{"formula": "La4O4(PO4)Cl", "sg": "Pmn21", "xc": "HSE06", "calculated smallest valence-to-conduction band separation at the same k-point [eV]": 6.12, "calculated band gap with SOC [eV]": 6.06}
{"formula": "Bi3AsO7", "sg": "P-1", "xc": "r2SCAN", "VB1–VB2 splitting [eV]": 0.06}
{"formula": "PtGaO4", "sg": "I41md", "xc": "HSE06", "calculated band-gap energy [eV]": 0.21}
{"formula": "HfV6P4", "sg": "P-6m2", "xc": "r2SCAN", "net spin magnetisation including spin-orbit coupling [μB per formula unit]": 2.28}
{"formula": "ErZrSb", "sg": "I4/mmm", "xc": "r2SCAN", "remark": "metallic, and in good metals electrons carry most of the heat", "B/G ratio": 1.93, "P-wave velocity VP [km s⁻¹]": 4.09, "transverse sound velocity [km s⁻¹]": 2.26, "mean acoustic wave velocity [km s⁻¹]": 2.52, "ΘD [K]": 257, "minimum lattice thermal conductivity [W/mK]": 0.56}
{"formula": "PuSi2", "sg": "P6/mmm", "xc": "r2SCAN", "second-order elastic constant C11 [GPa]": 194, "second-order elastic constant C12 [GPa]": 98.2, "second-order elastic constant C13 [GPa]": 46.3, "second-order elastic constant C33 [GPa]": 155, "second-order elastic constant C44 [GPa]": 90.3}
{"formula": "C2H2BrN3Zn", "sg": "P21/c", "xc": "r²SCAN+rVV10 shifted to the HSE06 gap", "RI at 589 nm (vibration direction 21° from a)": 1.68, "refractive index at 589 nm for light polarized along b": 1.70, "n(589 nm) at 47° from c": 1.79}
{"formula": "Ba4Y2Cu5PdO14", "sg": "Pmmm", "xc": "r2SCAN", "V/N [Å³ per atom]": 13.4}
{"formula": "ScCrPt6", "sg": "P4/mmm", "xc": "r2SCAN", "unsigned on-site spin magnetic moment (Cr, w/ SOC) [Bohr magnetons]": 3.24}
{"formula": "YNi3P2", "sg": "C2/m", "xc": "r2SCAN", "unscreened free-carrier plasma energy ħω_p [eV]": 2.27, "lowest principal unscreened plasma frequency [eV]": 1.88, "lowest plasmon energy [eV]": 18.97, "solar-weighted absorptance of an optically thick sample [%]": 48, "visible transmittance T_vis at a film thickness of 10 nm [%]": 31, "width of the photon-energy range with hyperbolic dispersion [eV]": 0.00}
{"formula": "Tl2Zn2CrSe4", "sg": "C2/m", "xc": "r²SCAN+rVV10 shifted to the HSE06 gap", "calculated E_onset − Eg [eV]": 0.66, "direct absorption onset at α = 10 μm⁻¹ [eV]": 2.79, "589 nm absorption coefficient due to k-conserving transitions [per μm]": 0.00, "photovoltaic efficiency limit of a 0.5 μm film from direct optical transitions [%]": 11.6}
{"formula": "Cs2RhBr2F4", "sg": "I4/mmm", "xc": "r²SCAN+rVV10", "density of states effective mass for electrons [m0]": 10, "Nc at 300 K [cm^-3]": 8.3e+20, "energy of the next same-spin conduction band above the lowest conduction band [eV]": 1.48, "energy of the opposite-spin conduction band minimum above the CBM [eV]": 1.05, "effective mass (holes) [m0]": 2.5, "mdh* [m0]": 2.5}
{"formula": "GaSiF5", "sg": "Immm", "xc": "r2SCAN", "me* [m0]": 1.10}
{"formula": "PaTcIn", "sg": "C2/m", "xc": "r2SCAN", "principal EFG component Vzz at the Tc site [×10²¹ V/m²]": 23.1, "EFG asymmetry (Tc)": 0.45, "magnitude of CQ(Tc) [MHz]": 72.2, "highest-frequency Tc NQR line [MHz]": 11.8, "principal EFG component Vzz at the In site [×10²¹ V/m²]": 10.3, "EFG asymmetry (In)": 0.62}
{"formula": "wurtzite CdO", "sg": "P63mc", "xc": "r2SCAN", "electron mass m* in the basal (ab) plane [m0]": 0.067, "electron m* (∥ c) [m0]": 0.10, "measured": "CdO (Fm-3m): electron mass 0.2 m_e (300 K), electron mass 0.14 m_e"}
{"formula": "CaFeCoC2", "sg": "I-4m2", "xc": "r2SCAN", "mean atoms-in-molecules (AIM) basin volume for Ca [Å^3]": 12.8, "mean atoms-in-molecules (AIM) basin volume for Fe [Å^3]": 9.6, "mean atoms-in-molecules (AIM) basin volume for Co [Å^3]": 9.8, "mean atoms-in-molecules (AIM) basin volume for C [Å^3]": 12.7}
{"formula": "Hf5ZnSb3", "sg": "P63/mcm", "xc": "r2SCAN", "absorptive part ε2 of the interband dielectric function averaged from 800 to 2500 nm": 39}
{"formula": "TaNbP", "sg": "Pnma", "xc": "r2SCAN", "second-order elastic constant C11 [GPa]": 347, "second-order elastic constant C12 [GPa]": 179, "second-order elastic constant C13 [GPa]": 151, "second-order elastic constant C22 [GPa]": 331, "second-order elastic constant C23 [GPa]": 152, "second-order elastic constant C33 [GPa]": 306}
{"formula": "CeCuTeS", "sg": "P21/c", "xc": "r2SCAN", "energy above the ground-state hull [meV/atom]": 0.0, "E_coh [eV/atom]": 4.71, "density [g/cm³]": 6.50, "formation energy with SOC [eV/atom]": -1.429}
{"formula": "Sc2RhCuIn4", "sg": "Amm2", "xc": "r2SCAN", "width of the photon-energy range with hyperbolic dispersion [eV]": 0.00, "absorptive part ε2 of the interband dielectric function averaged from 800 to 2500 nm": 34}
{"formula": "Mg2Pd4Au3", "sg": "C2/m", "xc": "r2SCAN", "principal EFG component Vzz at the Mg site [×10²¹ V/m²]": -0.23, "EFG asymmetry (Mg)": 0.85, "magnitude of CQ(Mg) [MHz]": 1.09, "highest-frequency Mg NQR line [MHz]": 0.294}
{"formula": "GdScO3", "sg": "Imma", "xc": "r2SCAN", "V/N [Å³ per atom]": 12.7, "measured": "GdScO3 (Pnma): volume 12.47 Å³/atom (diffraction)"}
{"formula": "RaEuCl4", "sg": "P4/mmm", "xc": "r²SCAN+rVV10", "net magnetization [μB/atom]": 1.17}
{"formula": "K2NaIrF6", "sg": "Fm-3m", "xc": "r²SCAN shifted to the HSE06 gap", "n∞": 1.50, "ion-clamped dielectric constant": 2.26, "589 nm refractive index": 1.51, "Abbe number": 78, "direct absorption onset at α = 1 μm⁻¹ [eV]": 5.09, "calculated E_onset − Eg [eV]": 0.45}